Simulation summary

| Compound | Symmetry | Case | Theory | Remark | Result | lab value |
|---|---|---|---|---|---|---|
| TiCrAl₆ | P4/mmm, #123 | - | r²SCAN | doubtful | volume 15 Å³ per atom | - |
| SrCaRu₂O₆ | C2/m, #12 | - | PBEsol | - | density of states within about 0.4 eV of the Fermi level 0.664 states/eV per atom; shear modulus (Hill average) 88.45 GPa; Young's modulus (Hill average) 226.8 GPa; Poisson's ratio (Hill average) 0.282; longitudinal speed of sound in a polycrystal 6.839 km/s; transverse speed of sound in a polycrystal 3.769 km/s | - |
| Sn₂Ge₃Te₅ | R3̄m, #166 | - | PET-OMat-S (machine-learned potential) | - | lowest optical phonon at the zone centre (negative if imaginary) -78.73 cm⁻¹ | - |
| C₈H₈O₂Te₂ | P1̄, #2 | (001) biaxial strain, ε = +1% | rVV10 | - | density of states within about 0.4 eV of the Fermi level 0.096 states/eV per atom; energy relative to the unstrained cell 0.165 meV/atom; mean in-plane stress, positive in tension 0.280 GPa | - |
| VTe₂ | P6₃mc, #186 | - | BEEF-vdW | - | density of states within about 0.2 eV of the Fermi level 0.845 states/eV per atom; spin polarisation near the Fermi level 72.26 %; largest spin moment on one atom 1.344 μB | - |
| Ta₂MoTe₃S₃ | Cm, #8 | - | rev-vdW-DF2 | - | volume 23 Å³ per atom | - |
| D03 Ni₃Sn | - | 8 GPa | HSE06 | - | calculated band gap 0.0 eV | Ni3Sn (P63/mmc) at ambient pressure: band gap 0 eV (a metal, no gap) |
| Ta₃Cr₄ | I4/mmm, #139 | - | PBEsol | without LO-TO splitting | highest zone-center phonon frequency 340 cm⁻¹ | - |